First-principles data

Task: estimate the DFT-r2SCAN result for tetragonal lithium lanthanum vanadium oxide (LiLaV2O7) [I-4m2, #119].
Answer: direction-averaged hole mass mh (harmonic mean) 1.342 m0

Q: What does GLLB-SC give for zinc-blende CdTe [F-43m, #216] (+1.2% strain applied along the [110] axis)?
A: The direction-averaged hole mass mh (harmonic mean) is 0.203 m0.
Measurements on unstrained CdTe (F-43m) find a hole mass of 0.72 mₑ (of the heavy hole).

Q: What does LAK give for calcite (CaCO3)?
A: The direction-averaged hole mass mh (harmonic mean) is 2.701 m0.

Task: estimate the rev-vdW-DF2 result for orthorhombic yttrium scandium aluminum nitride (YSc2Al2N5) [Immm, #71].
Answer: direction-averaged hole mass mh (harmonic mean) 0.400 m0